Computed values

Calculations on O2Si (space group I4_1/amd, #141) with HSE06@PBE yield a calculated band gap of 7.84 eV. When O2Si (quartz, P3121) is measured, the band gap is 9.0 eV (approximate).
With SevenNet-0 (machine-learned potential), we obtain for GeSi3O8 (space group Cmmm) (+0.8% biaxial strain in the (001) plane) a volume of 8.5 Å³ per atom.
With DFT (r2SCAN), we obtain for OSZr (space group P-4m2, #115) a calculated band gap of 1.64 eV.
Calculations on ordered HfSi0.5Ge0.5 (space group Pmmm, #47) with DFT (r2SCAN) yield a density of states within about 0.2 eV of the Fermi level of 0.388 states/eV per atom.
Calculations on BaO6PbTi2 (space group P4mm, #99) with DFT (PBE) yield a static permittivity of 41.2.
Calculations on alpha-AlCaF5 (under +1.5% shear between [001] and [010]) with DFT (PBE) yield a mean electron mass of 0.57 electron masses.
Calculations on AlBi2O6Ru (space group R3, #146) (in the unit cell of Bi2RuScO6) with DFT (PBEsol) yield a mean distance to the nearest neighbour of 2.061 Å and a mean distance from the Al site to its 6 nearest neighbours of 1.985 Å.
Calculations on ordered Hf0.5Ti0.5Si2 (space group Amm2, #38) (-1.2% strain applied along the [100] axis) with DFT (PBEsol) yield a longest distance from Si to its first shell of neighbours of 2.779 Å and a mean transverse strain of 0.356 %.
With PET-OMat-S+D3(BJ) (machine-learned potential), we obtain for ordered Sn0.125Si0.875C (space group P3m1, #156) (under +3% shear between [0001] and [1-100]) an energy relative to the unstrained cell of 4.107 meV/atom and a shear stress of 4.033 GPa.
With DFT (PBE), we obtain for NbO5Ta (space group Pmc2_1, #26) (-1.5% strain applied along the [010] axis) (remark: doubtful) a hole mass (harmonic mean over directions) of 4.956 m_e.
Calculations on Mo3ReS8 (space group Imm2, #44) (+2% isotropic strain within the (010) plane) with GFN1-xTB (tight binding) yield a density of states within about 0.4 eV of the Fermi level of 0.239 states/eV per atom.
With DFT (PBEsol), we obtain for Ag2CdPb (space group F-43m, #216) a density of states within about 0.2 eV of the Fermi level of 0.346 states/eV per atom and a mean Fermi velocity of 10.76 10⁵ m/s.
With PBE+D3(BJ), we obtain for PtTe4V (space group P2/m, #10) (-2% isotropic strain within the (001) plane) a longest distance from V to its first shell of neighbours of 2.703 Å and a strain normal to the (001) plane of 2.229 %.
With SevenNet-l3i5 (machine-learned potential), we obtain for CuO3Zn2 (space group C2, #5) a volume of 12.2 Å³ per atom.
Calculations on SSb2SeTe (space group R3m, #160) (-2.25% isotropic strain within the (0001) plane) with PET-MAD-S 1.6+D3(BJ) (machine-learned potential) yield a lowest optical phonon at the zone centre (negative if imaginary) of 43.75 cm⁻¹.
Calculations on monoclinic Li2O3Zr (space group C2/c, #15) (+1% isotropic strain within the (001) plane) with DFT (PBE) yield a lattice constant a of 5.509 Å, a lattice constant b of 9.166 Å, a lattice constant c of 5.454 Å, a density of 4.020 g/cm³, a mean distance to the nearest neighbour of 2.086 Å and a shortest distance from Li to its first shell of neighbours of 2.058 Å. Measurements on Li2O3Zr (C2/c) find a = 5.427, b = 9.031, c = 5.423 Å (powder X-ray diffraction, on the paper's own axes). Measurements on unstrained Li2O3Zr (C2/c) find a density of 4.15 g/cm³.
With PET-MAD-S 1.6+D3(BJ) (machine-learned potential), we obtain for BaCa2F6 (space group P-3m1, #164) (P-3m1-ordered, unlike-pair fraction 17%) an energy of formation of -4.24 eV per atom.
With rSCAN, we obtain for ordered WS0.5Se1.5 (space group P3m1, #156) (remark: doubtful: it includes the strain energy of another functional's geometry) an energy of formation of -0.69 eV per atom.
Calculations on In3BP4 (space group P-43m) with GW (G0W0@PBE) yield a calculated band gap of 0.83 eV.
With GFN1-xTB (tight binding), we obtain for ordered Sn0.25Ge0.625Si0.125 (space group R3m, #160) (-1% isotropic strain within the (0001) plane) a volume of 25.7 Å³ per atom.
Calculations on CrHgO3 (space group P4/mbm, #127) with PBE+U yield a volume of 11.6 Å³ per atom.
Calculations on monoclinic O3W (space group P2_1/c, #14) (under +1.2% shear between [010] and [100]) with PET-OMAD-S (machine-learned potential) (remark: doubtful: the cells may differ in a second way, such as a distortion that only some of them made, so their differences needn't come from the stated change) yield an energy relative to the unstrained cell of 2.314 meV/atom and a shear stress of 0.864 GPa.
Calculations on CdZnS2 (space group P3m1) (on the lattice of CdZnSe2) with GLLB-SC yield a calculated smallest direct gap of 2.258 eV.
With PBE+D3, we obtain for AuLiO (space group I4/mmm, #139) an energy of formation of -0.98 eV per atom.
With DFT (PBEsol), we obtain for MoTi (space group Cmmm, #65) (remark: doubtful: it includes the strain energy of another functional's geometry) an energy relative to the Cmme structure of -63.77 meV/atom.
With DFT (PBEsol), we obtain for ordered Ga0.25Sc0.75N (space group Pmmm, #47) (remark: doubtful) a lowest optical phonon at the zone centre (negative if imaginary) of 92.88 cm⁻¹.
With DFT (PBE), we obtain for cubic BaO3Ti (+2% isotropic strain within the (001) plane) (remark: without LO-TO splitting) a top optical phonon of 449 cm⁻¹. Measurements on unstrained BaO3Ti (tetragonal perovskite, P4mm) find a highest zone-centre phonon of 520 cm⁻¹ (powder, 300 K, Raman spectroscopy).
With DFT (LDA), we obtain for Ni3Si (space group Pm-3m, #221) a volume of 10.1 Å³ per atom.
With DFT (PBE), we obtain for ClCuMgP (space group Pmm2, #25) an energy of formation of -0.54 eV per atom.
Calculations on ordered AlSb0.25As0.75 (space group P-43m, #215) (+1.5% biaxial (001) strain at constant perpendicular cell length) with MACE-MPA-0+D3(BJ) (machine-learned potential) yield an energy relative to the unstrained cell of 5.534 meV/atom and a mean in-plane stress, positive in tension of 2.356 GPa.
With DFT (r2SCAN), we obtain for Ag3Ni3Sn2 (space group P4mm, #99) (under +1.5% shear between [110] and [001]) a density of states within about 0.2 eV of the Fermi level of 0.538 states/eV per atom.
With DFT (LDA), we obtain for AgAuNi4Sn4 (space group Pm, #6) a density of states within about 0.2 eV of the Fermi level of 0.357 states/eV per atom.